Task: estimate the DFT-PBE result for Ga$_{2}$InP$_{3}$ (#186).
Answer: bulk elastic modulus 68 GPa

Task: estimate the MACE-MPA-0 (machine-learned potential) result for AlSc$_{2}$Y$_{3}$N$_{6}$ (#8).
Answer: bulk elastic modulus 174 GPa

Task: estimate the DFT-PBEsol result for Sn$_{2}$SrPbO$_{6}$ (#123).
Answer: bulk elastic modulus 160 GPa

Task: estimate the MACE-MPA-0 (machine-learned potential) result for Co$_{2}$BeO$_{3}$ (#44) (remark: not the ground state).
Answer: bulk elastic modulus 127 GPa

Task: estimate the PET-OMat-S+D3(BJ) (machine-learned potential) result for Ga$_{5}$CuS$_{8}$ (#111).
Answer: bulk elastic modulus 51 GPa

Q: What does DFT-r2SCAN give for Al$_{2}$NP (#115)?
A: The bulk elastic modulus is 130 GPa.

Task: estimate the PET-OMat-S (machine-learned potential) result for vanadium dioxide (VO$_{2}$) (#225).
Answer: bulk elastic modulus 263 GPa
When VO2 (monoclinic M1, P21/c) is measured, the bulk modulus is 194 GPa (single crystal, 300 K, single-crystal XRD equation of state).

Q: What does DFT-PBEsol give for wurtzite gallium phosphide?
A: The bulk elastic modulus is 85 GPa.
In the lab, GaP (zincblende, F-43m) shows a bulk modulus of 88.7 GPa.